DFT results

## MoPt₇N₁₆ (P1), close pair
hybrid DFT (HSE06) results
calculated largest energy gap near the Fermi level: 0.525 eV
calculated electronic gap between occupied and empty levels: 0.525 eV
net magnetic moment of the simulation cell (spin only): 2 μ_B
maximum local spin moment: 0.658 μ_B

## In4AlP2As3 (P1)
hybrid DFT (HSE06) results
calculated largest energy gap near the Fermi level: 1.114 eV
calculated electronic gap between occupied and empty levels: 1.114 eV

## In₂AlN₃ (P3m1)
hybrid DFT (HSE06) results
calculated largest energy gap near the Fermi level: 1.395 eV
calculated electronic gap between occupied and empty levels: 1.395 eV

## ordered Sn₀.₅Ge₀.₅Se₀.₅Te₀.₅ (R3m)
HSE06@PBE results
calculated largest energy gap near the Fermi level: 0.666 eV
calculated electronic gap between occupied and empty levels: 0.666 eV

## Ag₃NbS₂Se₂ (Cmm2)
BLYP results
calculated largest energy gap near the Fermi level: 1.481 eV
calculated electronic gap between occupied and empty levels: 1.481 eV

## BaCoSe₂O₈ (R3̄), neutral interstitial fluorine atom, 36-atom cell
hybrid DFT (HSE06) results
remark: doubtful
calculated largest energy gap near the Fermi level: 1.127 eV

## SbSeCl, sulfur at the chlorine position in a sheet, 1 in 12
DFT (PBEsol) results
calculated largest energy gap near the Fermi level: 1.131 eV
calculated electronic gap between occupied and empty levels: 0.000 eV

## alpha-lead dioxide
hybrid DFT (HSE06) results
calculated largest energy gap near the Fermi level: 0.221 eV
calculated electronic gap between occupied and empty levels: 0.221 eV
lab value: PbO2 (β, P42/mnm): optical gap 1.7 eV

## chalcopyrite copper indium sulfide, thallium at the indium position, 1 in 8
mBEEF results
calculated largest energy gap near the Fermi level: 0.262 eV
calculated electronic gap between occupied and empty levels: 0.262 eV
lab value: undoped CuInS2 (chalcopyrite, I-42d): band gap 1.53 eV

## Pb₂SnS₂Se (P1), neutral tin antisite on the selenium site (next to 3 Pb and 3 Sn), 36-atom cell
hybrid DFT (HSE06) results
calculated largest energy gap near the Fermi level: 0.597 eV
calculated electronic gap between occupied and empty levels: 0.597 eV

## CsRbAgSb (P2₁/m), neutral cesium-site vacancy, 32-atom cell
DFT (PBEsol) results
calculated largest energy gap near the Fermi level: 1.109 eV
calculated electronic gap between occupied and empty levels: 0.000 eV

## In3Al2P3As2 (Imm2)
hybrid DFT (HSE06) results
calculated largest energy gap near the Fermi level: 1.587 eV
calculated electronic gap between occupied and empty levels: 1.587 eV

## CsPS₃ (Immm), selenium at the sulfur position (5-fold site), 1 in 18
hybrid DFT (HSE06) results
calculated largest energy gap near the Fermi level: 2.963 eV
calculated electronic gap between occupied and empty levels: 2.963 eV

## Sr3V2O8 (R-3m)
HISS results
calculated largest energy gap near the Fermi level: 6.248 eV
calculated electronic gap between occupied and empty levels: 6.248 eV
lab value: optical gap 3.85 eV (rhombohedral, fundamental absorption boundary, optical absorption)

## cubic dicalcium stannide (Fm3̄m), silicon at the tin position, 1 in 8
DFT (PBEsol) results
calculated largest energy gap near the Fermi level: 0.511 eV
calculated electronic gap between occupied and empty levels: 0.511 eV
lab value: undoped Ca2Sn (Pnma): band gap 0.9 eV (298 K)

## Na4TiO4 (P-1)
PBE0 results
calculated largest energy gap near the Fermi level: 5.693 eV
calculated electronic gap between occupied and empty levels: 5.693 eV

## ordered GeS₀.₁₂₅Se₀.₆₂₅Te₀.₂₅ (Pm), bismuth at the tellurium position (site 2 of 2), 1 in 4
BEEF-vdW results
calculated largest energy gap near the Fermi level: 0.673 eV
calculated electronic gap between occupied and empty levels: 0.000 eV

## In₃Al₄N₇ (Imm2)
GW (G₀W₀@r2SCAN) results
calculated largest energy gap near the Fermi level: 1.900 eV
calculated electronic gap between occupied and empty levels: 1.900 eV

## BaSi4O9 (P-6c2), Br substituting for O (2-fold site), 1 in 18
DSH results
remark: doubtful
calculated largest energy gap near the Fermi level: 3.907 eV

## wurtz-stannite MgCu₂SiSe₄, platinum at the silicon position, 1 in 4
RS-DDH+SOC results
calculated largest energy gap near the Fermi level: 0.815 eV
calculated electronic gap between occupied and empty levels: 0.756 eV

## ordered W₀.₅Mo₀.₅Se₂ (R3m)
hybrid DFT (HSE06) results
calculated largest energy gap near the Fermi level: 1.425 eV
calculated electronic gap between occupied and empty levels: 1.425 eV
lab value: W0.5Mo0.5Se2 (monolayer, P63/mmc): optical gap 1.57 eV (monolayer, 300 K, photoluminescence)

## SrBi₂O₆ (P3̄1m), sulfur at the oxygen position, 1 in 18
DFT (r2SCAN) results
calculated largest energy gap near the Fermi level: 1.105 eV
calculated electronic gap between occupied and empty levels: 1.105 eV
lab value: undoped SrBi2O6 (P-31m): optical gap 2.0 eV (diffuse reflectance)

## K2TeBr6 (P21/c), S substituting for Br (site 2 of 3), 1 in 24
DFT (r2SCAN) results
calculated largest energy gap near the Fermi level: 2.097 eV
calculated electronic gap between occupied and empty levels: 0.272 eV
lab value: undoped K2TeBr6 (P21/c): optical gap 2.17 eV (optical)

## InGa3Se4, sheet
DFT (PBEsol) results
calculated largest energy gap near the Fermi level: 1.844 eV
calculated electronic gap between occupied and empty levels: 1.844 eV

## ordered Cd₀.₄Zn₀.₆S₀.₄Te₀.₆ (R3m), neutral sulfur-site vacancy (next to 1 Cd and 3 Zn), 30-atom cell
r2SCAN+rVV10+SOC results
calculated largest energy gap near the Fermi level: 1.130 eV
calculated electronic gap between occupied and empty levels: 1.130 eV

## ZnIn₂S₂Se₂ (P1), arsenic at the selenium position (site 2 of 2), 1 in 10
DD-RSH-CAM results
calculated largest energy gap near the Fermi level: 1.745 eV
calculated electronic gap between occupied and empty levels: 1.745 eV
net magnetic moment of the simulation cell (spin only): 1 μ_B
maximum local spin moment: 0.439 μ_B

## Na₂Ca₂C₃O₉ (Amm2)
hybrid DFT (HSE06) results
calculated largest energy gap near the Fermi level: 6.569 eV
calculated electronic gap between occupied and empty levels: 6.569 eV
lab value: optical gap 6.05 eV (powder, UV cutoff edge in diffuse reflectance)

## cotunnite hafnium oxide (Pnma), strontium at the hafnium position, 1 in 16
RS-DDH results
calculated largest energy gap near the Fermi level: 3.168 eV
calculated electronic gap between occupied and empty levels: 1.886 eV
net magnetic moment of the simulation cell (spin only): 2 μ_B
maximum local spin moment: 0.534 μ_B
lab value: undoped HfO2 (phase not stated): band gap 5.8 eV (approximate)

## KGaPH (P3m1), nitrogen at the phosphorus position, 1 in 9
GW (G₀W₀@r2SCAN) results
calculated largest energy gap near the Fermi level: 2.526 eV
calculated electronic gap between occupied and empty levels: 2.526 eV

## ordered Mg₀.₄Cd₀.₆S (Imm2), neutral sulfur-site vacancy (next to 3 Cd and 1 Mg), 30-atom cell
hybrid DFT (HSE06) results
calculated largest energy gap near the Fermi level: 2.747 eV
calculated electronic gap between occupied and empty levels: 2.747 eV

## MgZn₂Te₃ (P2₁), aluminum at the magnesium position, 1 in 4
DFT (PBEsol) results
calculated largest energy gap near the Fermi level: 1.229 eV
calculated electronic gap between occupied and empty levels: 0.000 eV

## NaAsS2 (Cc)
hybrid DFT (HSE06) results
calculated largest energy gap near the Fermi level: 2.343 eV
calculated electronic gap between occupied and empty levels: 2.343 eV
lab value: NaAsS2 (P21/c): band gap 2.23 eV